First-principles data

r2SCAN+rVV10 predicts that YTlP2Se6 (#4) has an E_form of -0.8 eV/atom.

r2SCAN+rVV10 gives Bi2Te (#164) a volume of 33 Å³ per atom.

rev-vdW-DF2 gives ordered In0.5Ga0.5S (#140) a volume of 23 Å³ per atom.

r2SCAN+rVV10 predicts that Bi5Hg2Li5 (#123) has an energy width of the hyperbolic regime of 0.00 eV, a chroma of 2, a lightness index L* of 85, a CIELAB red–green component of 1, a colour coordinate b* of 2 and a smallest eigenvalue of the plasma frequency tensor of 2.85 eV.

DFT-r2SCAN gives UBaO2Br5F (#1) a scattering efficiency S of the strongest band at Raman shifts above 50 cm⁻¹ of 367.5 10⁻⁹ per cm and steradian, a total Raman dS/dΩ (non-LO modes with ω > 50 cm⁻¹) of 3156.4 10⁻⁹ per cm and steradian, a contribution of the strongest Raman mode to the total peak area above 50 cm⁻¹ (without longitudinal optical modes) of 12 % and a highest Γ-point phonon frequency without LO–TO splitting of 856 cm-1.

r2SCAN+U+rVV10 predicts that VNa2Br2Cl2 (#65) has an E_form of -1.7 eV/atom.

DFT-r2SCAN predicts that RbTlI4 (I4mm) has an ε(0) of 16.

r2SCAN+rVV10 predicts that potassium tellurite (#14) has a volume of 19 Å³ per atom. Experimentally, K2TeO3 (P-3) has a volume of 20.11 Å³/atom (diffraction).

r2SCAN+U predicts that MnBr2 (P-3m1) has an electron effective mass of 1.66 mₑ.

r2SCANh predicts that chromium sulfide chloride (#59) has a band gap calculated with the r2SCANh hybrid functional of 1.84 eV and a minimum direct gap minus fundamental gap from r2SCANh of 0.00 eV.

DFT-r2SCAN predicts that InBi2O4Br (#123) has a Fröhlich coupling constant for electrons of 1.33, a large electron polaron binding energy of 57.7 meV, a Fröhlich polaron coupling constant αh of valence-band holes of 2.53, a hole Fröhlich polaron binding energy E_pol of 114.4 meV, a mode-averaged longitudinal polar-optical phonon energy of 43 meV and a high-frequency relative permittivity used in polaron modelling of 5.43.

r2SCAN+U gives Ni3LiO4 (#221) (remark: the magnetic order is undecided) a highest magnetic moment on any atom of 1.59 μB, a Js of 0.28 T, an absolute spin polarisation at the Fermi level of 33 % and an energy gain of the FM state over the most stable alternative spin configuration of -1 meV per magnetic atom.

DFT-r2SCAN gives Ca5MgTi6O18 (P3) an energy above the lowest-energy combination of other phases of 30 meV/atom.

DFT-r2SCAN gives TcRu2RhB6 (P3m1) a mass density of 8.25 g cm⁻³, an energy above the lowest-energy combination of other phases of 48 meV/atom, a cohesive energy per atom of 6.50 eV/atom and a density of states at the Fermi energy of 0.28 per eV per atom.

r2SCAN+rVV10 predicts that Bi2CuAc (#129) has a mass density of 10.41 g cm⁻³, an energy above the lowest-energy combination of other phases of 21 meV/atom, a cohesive energy per atom of 3.89 eV/atom and a density of states at the Fermi energy of 0.32 per eV per atom.

DFT-r2SCAN predicts that sodium hydrosulfide (#160) has a total magnetic moment per atom of 0.0 Bohr magnetons per atom.

DFT-HSE06 predicts that RbGeCl3 (R3c) has a calculated minimum direct energy gap of 3.89 eV. Experimentally, RbGeCl3 (P21/m) has an optical gap of 3.9 eV (powder, UV-visible absorption edge).

isotropic Eliashberg theory in PBEsol gives Pt4NiLa3 (#174) a superconducting critical temperature Tc from the isotropic Eliashberg equations of 0.0 K.

r2SCAN+rVV10 gives ordered In0.25Ga0.75Te0.25Se0.75 (#160) a total magnetic moment per atom of 0.0 Bohr magnetons per atom.

DFT-r2SCAN gives BeIrLaH2 (#194) a volume of 13 Å³ per atom.

r2SCAN+rVV10, averaged at 300 K gives TlSe-type thallium indium disulfide a direction-averaged hole mass of 0.57 mₑ.

DFT-PBEsol predicts that In2MgTe3 (#71) has a logarithmic average phonon frequency ω_log of 9.1 meV, a λL (clean limit) of 51 nm, a superconducting coherence length in the clean limit of 2415 nm and a product λ⟨ω²⟩ of EPC constant and mean square phonon frequency of 54 meV².

DFT-r2SCAN predicts that calcium thiocyanate (#113) has a calculated VBM–CBM gap of 3.5 eV.

DFT-r2SCAN gives SnSrP (#129) an integrated solar absorptance A_sol of an optically flat surface of 56 %, a LSPR quality factor −ε′/ε″ (λ = 532 nm) of 0.00, a reflectivity R(λ = 532 nm) of 39 %, a daylight transmittance at a film thickness of 10 nm of 43 % and a difference in reflectivity between polarization directions at a wavelength of 532 nm of 9 points.

DFT-r2SCAN gives Rh2TcW (#123) a highest magnetic moment on any atom of 0.47 μB, a Js of 0.10 T, an absolute spin polarisation at the Fermi level of 1 % and an energy gain of the FM state over the most stable alternative spin configuration of 5.6 meV per magnetic atom.

HSE06+D3 predicts that α-PbO (P4/nmm) has a volume of 19 Å³ per atom. As measured, it has a volume of 19.84 Å³/atom (diffraction).

DFT-PBEsol predicts that AuAgPd2H2 (#65) has a superconducting coherence length in the clean limit of 380 nm, a product λ⟨ω²⟩ of EPC constant and mean square phonon frequency of 1067 meV², a spread of SC gap Δ(k) over the FS of 160 %, a λL (clean limit) of 41 nm and a logarithmic average phonon frequency ω_log of 32.5 meV.

DFT-r2SCAN gives Pb2MgH (#164) an E_form of 0.0 eV/atom.

HSE06 with spin-orbit coupling where it matters predicts that antifluorite lithium sulfide (#225) has an electron effective mass of 0.39 mₑ.

DFT-HSE06 predicts that RuNbAs (#216) has a calculated VBM–CBM gap of 1.0 eV.

DFT-r2SCAN gives BeSnF4 (C2221) a high-frequency relative permittivity of 2.47, a min ω_opt(Γ) of 44 cm-1 and a highest Γ-point phonon frequency including LO–TO splitting of 902 cm-1.

r2SCAN+rVV10 predicts that NH4InBr2 (#115) has a total magnetic moment per atom of 0.0 Bohr magnetons per atom.